[DFT (r2SCAN)] hexagonal SrRh₃Pb₅ intermetallic [P6/mmm]: ΔE_f = -0.2 eV/atom
[DFT (r2SCAN)] orthorhombic Li₃O₂PS₂ [Pca2₁]: density = 2.20 g/cc, decomposition energy (negative if stable) = 16 meV per atom, cohesive energy (E_coh) = 4.28 eV/atom
[r²SCAN+rVV10] LiZnPS4 [I-4]: pressure dependence of the mean index of refraction d⟨n⟩/dP = 20.08 10⁻³ per GPa, maximum stress-optic coefficient = 41.8 per TPa, highest AO figure of merit for longitudinal acoustic waves = 20.31 10⁻¹⁵ s³/kg, largest Brillouin scattering figure of merit n⁷p²/ρv = 813.4 10⁻⁹ m² s/kg
[r²SCAN+U] cubic calcium copper cobalt oxide (CaCu₃Co₄O₁₂) [Im-3]: magnetic moment = 0.0 Bohr magnetons per atom
[r²SCAN+D4] trigonal zinc gallium selenide (ZnGa₅Se₆) [P-3m1]: effective mass of electrons = 0.17 m_e
[r²SCAN+rVV10] CdCrO4 [Pmn21]: ΔE_f = -1.7 eV/atom
[hybrid DFT (HSE06)] half-Heusler ScNiBi [F-43m]: calculated smallest valence-to-conduction band separation at the same k-point = 1.33 eV
[rev-vdW-DF2] Pb2NbMoSe4 [Pmm2]: V/N = 24 Å³ per atom
[hybrid DFT (HSE06)] LiAlI4 [Pmn21]: calculated band gap = 3.9 eV
[r²SCAN+rVV10] orthorhombic ClFSn [Pnma]: ΔE_f = -1.9 eV/atom
[r²SCAN+rVV10] orthorhombic GeSr₂ [Pnma]: effective mass of electrons = 0.29 m_e
[DFT-PBEsol] trigonal Al₄H₃Si₄Sr₄ [P3m1]: ΔE_f = -0.5 eV/atom
[r²SCAN+rVV10] cubic KNdBi₆ intermetallic [Fm-3m]: V/N = 31 Å³ per atom
[r²SCAN+rVV10] orthorhombic OSiYb₃ [Pnma]: V/N = 20 Å³ per atom [experiment: volume 21.21 Å³/atom (diffraction)]
[r²SCAN+rVV10] Ca3Sn4Te7 [R-3m], no spin: V/N = 32 Å³ per atom
[r²SCAN+rVV10] cubic lutetium magnesium nitride (Lu₃MgN) [Pm-3m]: magnetic moment = 0.0 Bohr magnetons per atom